At the PET-OMAD-S (machine-learned potential) level, MgZrTe2 [P63/mmc] (at 1 GPa) shows a volume of 24.1 Å³ per atom.

At the SOGGA level, HfLi4Zn [F-43m] shows a volume of 15.4 Å³ per atom.

At the DFT (LDA) level, Zr2Co2Li [Immm] (-3% uniaxial strain along [010]) shows a volume of 14.5 Å³ per atom.

At the DFT (r2SCAN) level, MnCo2B4 [Immm] (AFM ↑↓↑↓) (remark: doubtful) shows a volume of 7.6 Å³ per atom.

According to MACE-MPA-0 (machine-learned potential), monoclinic Cr5Te8 [C2/m] has a volume of 25.8 Å³ per atom.

At the Stillinger-Weber (force field) level, Hg6S3SeTe2 [Cm] shows a volume of 28.2 Å³ per atom.

At the SevenNet-l3i5+D3(BJ) (machine-learned potential) level, UO2F2 [R-3m] shows a volume of 16.4 Å³ per atom. In the lab, it shows a volume of 16.03 Å³/atom (diffraction).

According to hybrid DFT (HSE06), RbKZrCl6 [I-4] has a volume of 30.9 Å³ per atom.

At the DFT (r2SCAN) level, wurtzite CdO shows a volume of 16.4 Å³ per atom. In the lab, CdO (Fm-3m) shows a volume of 12.95 Å³/atom (diffraction).

According to DFT (r2SCAN), HfV2C2 [R-3m] (uniaxially strained by -3% along [11-20]) has a volume of 11.4 Å³ per atom.

According to HISS, TaCo6Si5 [Cmmm] (at 6 GPa) has a volume of 10.5 Å³ per atom.

At the MACE-MPA-0 (machine-learned potential) level, Ni4Pt4Cu [I4/mmm] shows a volume of 13.4 Å³ per atom.

At the PET-OMat-S (machine-learned potential) level, Sr3RuO6 [C2/m] shows a volume of 15.0 Å³ per atom.

According to DFT (r2SCAN), Cr4AgZnTe8 [F-43m] has a volume of 26.8 Å³ per atom.

According to hybrid DFT (HSE06), Li2AgF3 [P-3m1] (at a pressure of 4.5 GPa) has a volume of 9.6 Å³ per atom.

According to PET-OMAD-S (machine-learned potential), Cs3O4F [I4/mmm] (at 2 GPa) has a volume of 21.6 Å³ per atom.